## ilmenite-type MnSnO3 (R-3)
DFT-LDA results
remark: not the ground state
net moment: 1.0 μB per atom

## trigonal CdCa2O3 (P-3m1), on the lattice of Sr2CdO3
hybrid DFT (HSE06) results
calculated band gap: 3.1 eV

## BaMgAg2V2O8 (P-3), +0.75% uniaxial strain along [1-100]
DFT (PBEsol) results
volume: 13 Å³ per atom

## chalcopyrite-type ZnSiP2, -0.8% uniaxial strain along [100]
DFT (PBEsol) results
remark: without LO-TO splitting
top optical phonon: 485 cm⁻¹
lab value: unstrained ZnSiP2 (I-42d): highest zone-centre phonon = 494 cm⁻¹ (optical phonon spectroscopy)

## hexagonal PdBaO3 (P63mc)
DFT-LDA results
remark: doubtful: it includes the strain energy of another functional's geometry
energy of formation: -1.8 eV per atom

## monoclinic In3AsS3 (Cm)
hybrid DFT (HSE06) results
energy of formation: -0.6 eV per atom

## trigonal SnTiHfO6 (P312)
SevenNet-l3i5 (machine-learned potential) results
transverse speed of sound in a polycrystal: 3.670 km/s
elastic Debye temperature: 535.9 K

## tetragonal Fe2GeS4 (I-42m)
vdW-DF-cx results
density of states within about 0.2 eV of the Fermi level: 0.715 states/eV per atom
largest spin moment on one atom: 2.451 μB
lab value: Fe2GeS4 (phase not stated): ordered moment = 3.98 μB (for Fe, 4.2 K, Fe I site)

## monoclinic Al3InN2P2 (Cm), on the lattice of InAl3N2As2
optB88-vdW results
calculated band gap: 0.0 eV

## 21R-SiC, +1.2% uniaxial strain along [1-100]
DFT (r2SCAN) results
lowest optical phonon at the zone centre (negative if imaginary): 128.4 cm⁻¹
mean electronic relative permittivity: 6.622
long-wavelength refractive index (mean over directions): 2.573
lab value: unstrained SiC (phase not stated): electronic permittivity = 6.7 (approximate), refractive index = 2.65 (powder)

## brownmillerite Sr2In2O5 (Ima2), +1% uniaxial strain along [001]
DFT (PBEsol) results
energy relative to the unstrained cell: 0.616 meV/atom
uniaxial stress, positive in tension: 1.287 GPa

## La2Ga2Te3Se (Pm)
hybrid DFT (HSE06) results
mean distance from Se to its nearest neighbour: 2.542 Å
mean distance from Te to its nearest neighbour: 2.817 Å

## V2MoMn (F-43m)
PBEsol+SOC results
density of states within about 0.2 eV of the Fermi level: 0.562 states/eV per atom

## tetragonal SnRh2Y (I4/mmm)
r2SCAN+D3(BJ) results
energy of formation: -0.9 eV per atom

## Ba2GaAl7 (P-4m2)
DFT-LDA results
volume: 22 Å³ per atom

## orthorhombic ZrYB4 (Immm)
MS2 results
remark: doubtful: it includes the strain energy of another functional's geometry
energy of formation: -0.8 eV per atom